## C40 niobium disilicide (P6_222, no. 180)
DFT-r2SCAN results
formation energy: -0.54 eV/atom
experiment: formation enthalpy = -138 kJ/mol (298 K)

## A15 Mo3Ga (Pm-3n), on the r2SCAN structure
RPA results
formation energy: -0.19 eV/atom
experiment: formation enthalpy = -66.4 kJ/mol (powder, high-temperature direct synthesis calorimetry)

## MoPt2-type Pt2V
vdW-DF-cx results
V/N: 14.3 Å3/atom
experiment: volume = 14.39 Å³/atom (diffraction)

## L12-ordered IrMn3
MS2 results
net spin moment: 0.36 Bohr magnetons per atom